Simulation summary

With PBEsol, we obtain for spinel NiCo₂S₄ a volume per atom of 13.9 Å^3/atom.

With MACE-MPA-0 (machine-learned potential), we obtain for InGa₂SbAs₂ [P3m1, #156] a volume per atom of 27.7 Å^3/atom.

With PET-OMat-S+D3(BJ) (machine-learned potential), we obtain for Na2ClBr [R-3m] a volume per atom of 23.6 Å^3/atom.

With LDA, we obtain for YGe₂TaO₈ [I4̄, #82] a volume per atom of 10.3 Å^3/atom.

Calculations on theta-Al2O3 [C2/m] with PBEsol yield a volume per atom of 9.4 Å^3/atom. In the lab, it shows a volume of 9.37 Å³/atom (diffraction).

Calculations on Sc4Sb3AsSe8Te4 [R3m] with LDA yield a volume per atom of 25.2 Å^3/atom.

Calculations on Cd₂Zn₂Sn₃GeO₁₂ [R3, #146] with PBEsol yield a volume per atom of 11.8 Å^3/atom.

With PET-OMAD-S (machine-learned potential), we obtain for CoNiGe2 [Pmc21] a volume per atom of 12.9 Å^3/atom.

With MACE-MPA-0 (machine-learned potential), we obtain for MgZn2Se3 [Imm2] a volume per atom of 24.9 Å^3/atom.

Calculations on Si2GeC [Ama2] with PBE yield a volume per atom of 15.7 Å^3/atom.

Calculations on In4Te3 [R-3m] with PET-OMAD-S (machine-learned potential) yield a volume per atom of 29.2 Å^3/atom. Measurements on In4Te3 (Pnnm) find a volume of 31.62 Å³/atom (diffraction).

With PBE, we obtain for TaMo₅ [P4/mmm, #123] a volume per atom of 16.2 Å^3/atom.

Calculations on AlIn₃P₂AsSb [Pm, #6] with PBEsol yield a volume per atom of 26.9 Å^3/atom.

Calculations on LaAsO₄ [I4₁/amd, #141] with PBE yield a volume per atom of 15.4 Å^3/atom.

With PET-OMAD-S (machine-learned potential), we obtain for Tl₂PbSnTe₄ [C2/m, #12] a volume per atom of 31.9 Å^3/atom.

Calculations on Sn4AsP3 [Pm-3m] with PBEsol yield a volume per atom of 21.6 Å^3/atom.